First-principles data

Compound	Symmetry	lab value	Theory	E_f [eV/atom]
LuCs₃As₂	Immm, no. 71	-	r2SCAN+rVV10	-0.58
Pt₃LiB	P6̄2m, no. 189	-	r²SCAN	-0.38
Al₂Li₂Si₃O₁₀	P1̄, no. 2	-	r²SCAN	-3.02
SnGd₂I₂	P3̄m1, no. 164	-	HSE06+D3	-1.26
GaBa₂SbO₆	Fm3̄m, no. 225	-	r²SCAN	-2.41
SrSi2-type barium silicide	-	BaSi2 (Pnma): formation enthalpy -140 kJ/mol (powder, Knudsen effusion vapour pressures)	PBE	-0.37
inverse spinel magnesium orthostannate	Imma, no. 74	-	r²SCAN	-2.50
α-PbO2-type magnesium dihydride	-	MgH2 (rutile, P42/mnm): formation enthalpy -75.3 kJ/mol	r²SCAN	-0.26
La2SbI2	P-3m1	-	vdW-DF-cx	-1.42
Re₃Tl₂Se₆	C2/c, no. 15	-	r2SCANh	-0.55
GaAlSiO5	P-1	-	r²SCAN	-2.80
ZrAl4	Imma	-	r²SCAN	-0.33
ordered Mg₀.₅Zn₀.₅Pd	Fm3̄m, no. 225	-	r²SCAN	-0.66
V₂Si₂O₉	Pmn2₁, no. 31	-	r²SCAN	-2.68
ScGaO2	R3m	-	HSE06+D3	-2.41
InNiLu₂	Cmcm, no. 63	-	r²SCAN	-0.47
Al₂₀Ti₂Sr	Fd3̄m, no. 227	-	r²SCAN	-0.19
PdLu₂Li	Fm3̄m, no. 225	-	r²SCAN	-0.44
V₂TaB₆	P6/mmm, no. 191	-	r²SCAN	-0.73
Ni₂MgEr₂	Cmmm, no. 65	-	PBEsol	-0.39
Na2ZnO2	Pbcn	Na2ZnO2 (phase not stated): formation enthalpy -188 kcal/mol (298 K)	r²SCAN	-1.54
MgIr2Se4	Fd-3m	-	r²SCAN	-0.64
Ca₃PH₂Br	P4/mmm, no. 123	-	r²SCAN	-1.12
AlSrH₄Cl	P1̄, no. 2	-	r²SCAN	-0.79